Computed values

trigonal NbTaSi2C4 (P3m1, no. 156), P3m1 order with 10% unlike pairs by DFT-LDA -> calculated E_gap 0.0 eV
rhombohedral Ir3Gd (R-3m, no. 166) by PET-OMat-S (machine-learned potential) -> atomic volume 18 Å^3/atom
orthorhombic Al2GaAs3 (Imm2, no. 44), at 4.5 GPa by HSE06@PBE -> calculated E_gap 2.0 eV
monoclinic Mo4Se5Te3 (Pm, no. 6), -0.5% biaxial strain in the (001) plane by r²SCAN+D3(BJ)-ATM -> strain energy per atom 0.680 meV atom⁻¹, half-trace of the in-plane stress tensor (compression negative) -0.963 GPa
SnGe3 (P3m1), +2.4% uniaxial strain along [0001] by GGA-PBEsol -> lattice constant a 4.151 Å, lattice constant c 13.99 Å, D_calc 5.353 g cm⁻³, mean nearest-neighbor separation 2.544 Å, smallest first-neighbour distance of germanium 2.497 Å, maximum distance from Ge to its first-shell neighbors 2.700 Å
monoclinic MoWTe4 (Cm, no. 8), +1.6% uniaxial strain along [010], other dimensions held by rev-vdW-DF2 -> mean nearest-neighbor separation 2.733 Å, smallest first-neighbour distance of tungsten 2.731 Å, maximum distance from W to its first-shell neighbors 2.746 Å
Sr2ZrSnO6 (P4/mmm) by GGA-PBE -> ΔE_f -2.7 eV per atom
trigonal MgCu2SiO4 (P-3m1, no. 164), at 9 GPa by GGA-PBE -> atomic volume 10 Å^3/atom
monoclinic NbTaO5 (Pm, no. 6), +1% biaxial strain in the (001) plane by GGA-PBEsol -> lattice constant a 3.879 Å, unit-cell parameter b 3.894 Å, lattice constant c 6.752 Å, D_calc 6.013 g cm⁻³, mean nearest-neighbor separation 1.937 Å, smallest first-neighbour distance of tantalum 1.931 Å
monoclinic Ni2Cs2Cl3I3 (Cm, no. 8), spins ferromagnetic by vdW-DF -> atomic volume 36 Å^3/atom
trigonal Al2NP (P3m1, no. 156), +2% biaxial strain in the (0001) plane by AM05 -> min. optical phonon freq. at Γ (imag. as negative) 146.7 cm⁻¹
monoclinic WGeSi2O8 (Pm, no. 6) by GGA-PBE -> atomic volume 9 Å^3/atom
monoclinic Nb2AlLaO8 (C2, no. 5) by MACE-MPA-0+D3(BJ) (machine-learned potential) (remark: without LO-TO splitting) -> ω_max(Γ) 787 cm⁻¹
trigonal CuIn2 (P-3m1, no. 164) by PW91 -> density of states within about 0.2 eV of the Fermi energy 0.355 states/eV per atom, Fermi-surface average of v_F 11.05 10⁵ m/s
Na2CuGe2O6 (P21/c) by GGA-PBE (remark: doubtful) -> m_h* (harmonic average over directions) 9.107 m_e
Ge5SiN8 (R-3m), +3% biaxial strain in the (0001) plane, other dimensions held by HSE06@PBE -> calculated minimum direct energy gap 2.519 eV
Mo2Co (Fm-3m), at 2.5 GPa by GGA-PBE (remark: not the ground state) -> lattice constant a 5.712 Å, D_calc 8.939 g cm⁻³, mean nearest-neighbor separation 2.473 Å, smallest first-neighbour distance of cobalt 2.473 Å, maximum distance from Co to its first-shell neighbors 2.473 Å, volumetric strain -1.217 %
trigonal MoWS3Se (P3m1, no. 156), -1.5% biaxial strain in the (0001) plane by HSE06@PBE -> calculated E_gap 1.2 eV
ScGaO3 (R32), on the lattice of InGaO3 by revPBE -> m_e* 0.38 m_e
GaAl7P8 (Pm), -2% uniaxial strain along [010] by PET-MAD-S 1.6 (machine-learned potential) -> atomic volume 20 Å^3/atom
hexagonal Zr3Hf (P-6m2, no. 187) by GGA-PBEsol -> ΔE_f 0.0 eV per atom
trigonal W2Se3Te (P3m1, no. 156), -0.5% biaxial strain in the (0001) plane by rev-vdW-DF2 -> m_e* 0.46 m_e
Ga4TeSe2S (P3m1) by PBE+D3(BJ) -> min. optical phonon freq. at Γ (imag. as negative) 19.56 cm⁻¹
monoclinic Li2CO3 (C2/m, no. 12) by GGA-PBE -> average Li-site bond length (first coordination sphere) 2.229 Å
trigonal MoWS2Se2 (P3m1, no. 156), +0.75% biaxial strain in the (0001) plane by GFN1-xTB (tight binding) -> calculated E_gap 0.9 eV; vs expt.: MoWS2Se2 (alloy, P63/mmc): optical gap = 1.74 eV (nanostructure, UV-Vis absorbance)
monoclinic GaInPAs (Cm, no. 8), +0.75% uniaxial strain along [010] by GGA-PBEsol -> strain energy per atom 0.372 meV atom⁻¹, applied uniaxial stress (σ > 0 for tension) 0.712 GPa
CuAu-ordered GaAlN2 (P-4m2) by HSE06 hybrid DFT -> calculated minimum direct energy gap 4.183 eV
cubic perovskite KGeI3 by PET-MAD-S 1.6 (machine-learned potential) -> ΔE_f -1.0 eV per atom
WSSe, 2D slab, +2% biaxial strain in its plane by SevenNet-0 (machine-learned potential) -> min. optical phonon freq. at Γ (imag. as negative) 132.4 cm⁻¹
trigonal ReSnS3Se (P3m1, no. 156) by rev-vdW-DF2 -> total magnetic moment per atom 0.1 μB/atom
LiF, +0.8% uniaxial strain along [001] by DFT-LDA (remark: doubtful) -> m_h* (harmonic average over directions) 2.485 m_e
rhombohedral Hg2SeTe (R3m, no. 160) by r2SCAN meta-GGA -> min. optical phonon freq. at Γ (imag. as negative) 18.26 cm⁻¹